- Br2ClCs3 (space group #71): vdW-DF2 computed VBM–CBM gap 3.87 eV
- Ba2CaSb2Sr (space group #115): WC computed VBM–CBM gap 0.00 eV
- PSi (space group #166), +2% biaxial (0001) strain at constant perpendicular cell length: sX-LDA computed VBM–CBM gap 0.56 eV; vs expt.: unstrained PSi (Cmc21): band gap = 1.71 eV
- Na3LiSr2Se4 (space group Cm): r²SCAN computed VBM–CBM gap 3.18 eV
- Tl3VSe2S2 (space group Fmm2): HSE06 computed VBM–CBM gap 2.32 eV
- NbPt (space group P2/m): LDA (VWN) computed VBM–CBM gap 0.00 eV; vs expt.: NbPt (phase not stated): band gap = 0 eV (a metal, no gap)
- Zr2Ti2PbAs (space group I4mm): HSE06 computed VBM–CBM gap 0.00 eV
- AsB2P (space group #115): QSGW computed VBM–CBM gap 1.87 eV
- H (space group #205), at p = 3 GPa: GW (G0W0 from r2SCAN) computed VBM–CBM gap 13.48 eV; vs expt.: H2 (P63/mmc) at ambient pressure: band gap = 14.5 eV (vacuum-ultraviolet absorption)
- AlGa5InP7 (space group #160): HSE06 computed VBM–CBM gap 1.98 eV
- AlBa2Ga3O8 (space group #1): HSE06 computed VBM–CBM gap 5.05 eV
- AlCd2LiSe4 (space group #82): DD-r2SCANH computed VBM–CBM gap 3.23 eV